Compound & Symmetry & Case & Theory & Remark & Result & lab value \\
\hline
AsGaIn$_2$P$_2$(010) slab & Cm, monoclinic & 10.2 Å film & HSE06 & - & computed electronic band gap 1.6 eV & - \\
BeTe$_{18}$Zn$_{17}$ & R3m, rhombohedral & - & LDA & - & computed largest spacing between adjacent energy levels near the Fermi level 1.105 eV; computed energy gap between occupied and unoccupied states 1.105 eV & - \\
stannite Cu$_2$GeSe$_4$Zn & - & Na at the Cu position (NaCu), 1 in 8 & HSE06 & doubtful & computed largest spacing between adjacent energy levels near the Fermi level 0.939 eV & undoped Cu2GeSe4Zn (phase not stated): band gap = 1.6 eV (direct) \\
Cu2Ni3Sn2 & Cm & (010) surface, 3.9 Å film & r2SCAN & - & DOS within ~0.2 eV of E$_F$ 0.835 states/eV per atom & - \\
Cl$_3$FHNa$_5$ & Cm, monoclinic & - & SevenNet-0+D3(BJ) (machine-learned potential) & - & polycrystalline shear modulus in the Voigt-Reuss-Hill approximation 15.35 GPa; isotropic Young's modulus in the Voigt–Reuss–Hill (VRH) scheme 38.72 GPa; maximum zone-centre vibrational frequency of the computational cell 694.8 cm^-1; enthalpy of mixing ΔH$_{mix}$ from the C2/m end members Na$_5$HF$_4$ and Na$_5$HCl$_4$ 33.48 meV per atom; Poisson's ratio (Voigt–Reuss–Hill average) 0.261; polycrystalline P-wave velocity 4.700 km/s & - \\
Co$_2$FeNi & R3m, rhombohedral & - & HSE06 & - & DOS within ~0.2 eV of E$_F$ 0.425 states/eV per atom; DOS spin polarization near E$_F$ -52.46 %; largest atomic spin magnetic moment 3.113 μ_B & - \\
corundum-type O$_3$Ti$_2$ & R$\bar{3}$c, rhombohedral & F at the O position (FO), 16.7% F & rev-vdW-DF2 & - & DOS within ~0.4 eV of E$_F$ 0.425 states/eV per atom & - \\
Ge$_6$HfTiW & P2, monoclinic & neutral missing Hf atom (VHf), 36-atom cell, from the pure elements & r2SCAN & - & energy of formation 3.2 eV & - \\
HfP$_2$Sc(110) slab & I4$_1$/amd, tetragonal & 3.7 Å film & r2SCAN & - & E$_{vac}$ − E$_F$ 3.7 eV & - \\
In2SnTe & I-42d & neutral Sn-on-Te antisite, 32-atom cell, from the pure elements & optB86b-vdW & doubtful: it includes the strain energy of another functional's geometry & energy of formation 1.0 eV & - \\
MgPt5Sn & P4/mmm & neutral Pt-on-Mg antisite, 28-atom cell, from the pure elements & TM & doubtful: it includes the strain energy of another functional's geometry & energy of formation 2.2 eV & - \\
GeSi$_3$ & Pmm2, orthorhombic & neutral Ge antisite on the Si site (GeSi) (next to 1 Ge and 3 Si), 32-atom cell & r2SCAN & - & mean outward relaxation of the nearest neighbours around the defect 0.037 angstrom; maximum atomic displacement in the host lattice 0.037 angstrom & - \\
Ge$_6$SSe$_3$Te$_2$ & P1, triclinic & neutral native S interstitial (S$_{\mathrm{i}}$), 36-atom cell, from the pure elements & LDA & doubtful: it includes the strain energy of another functional's geometry & energy of formation 1.0 eV & - \\
TlHgCl3 & Pnma & - & HISS & - & computed electronic band gap 4.1 eV & band gap = 2.74 eV (single crystal, 292 K, optical absorption edge) \\
NiSnZr$_4$ & P4/mcc, tetragonal & neutral missing Ni atom (VNi), 24-atom cell & PBEsol+DMFT & - & maximum long-time d-shell magnetic moment in the paramagnetic phase 0.057 μ_B; max. instantaneous d moment 1.058 μ_B & - \\
Ge$_2$LaNi$_2$Zr(11$\bar{2}$0) slab & P$\bar{3}$m1, trigonal & 8.3 Å film & vdW-DF-C09 & - & E$_{vac}$ − E$_F$ 3.7 eV & - \\
CuInLa(10$\bar{1}$0) slab & P$\bar{6}$2m, hexagonal & 19.3 Å film & PBEsol & - & γ$_{surf}$ 1.2 J m-2 & - \\
MgSnTi$_2$ & P4/mmm, tetragonal & Au at the Mg position (AuMg), 1 in 8 & r2SCAN+rVV10 & - & substitution energy E$_{sub}$ -0.7 eV & - \\
GeN$_8$Sn$_5$ & R$\bar{3}$m, rhombohedral & - & LDA & - & enthalpy of mixing ΔH$_{mix}$ from the Fd$\bar{3}$m end members Ge$_3$N$_4$ and Sn$_3$N$_4$ 30.96 meV per atom & - \\
Ga$_2$OSc$_4$ & - & slab model of the (100) surface, about 8 Å thick (on the ordered crystal's own axes), with Al for the outermost Sc & HSE06 & - & computed electronic band gap 0.0 eV & - \\
Pt$_2$Ru(001) slab & I4/mmm, tetragonal & 5.8 Å film & PBEsol+DMFT & - & maximum long-time d-shell magnetic moment in the paramagnetic phase 0.368 μ_B; max. instantaneous d moment 1.627 μ_B; quasiparticle mass enhancement 1/Z 1.196 & - \\
In$_3$Pd$_2$ & P$\bar{3}$m1, trigonal & Pb at the In position (PbIn) (6-fold site), 1 in 18 & vdW-DF-cx & doubtful: it includes the strain energy of another functional's geometry & substitution energy E$_{sub}$ 0.8 eV & - \\
MoNb$_{14}$Ta & P4/mmm, tetragonal & neutral missing Nb atom (VNb) (site 2 of 5), 32-atom cell & HSE06 & - & DOS within ~0.4 eV of E$_F$ 1.035 states/eV per atom & - \\
Nb3VB4 & Pc & - & PBEsol & - & cell volume per atom 11 Å^3/atom & - \\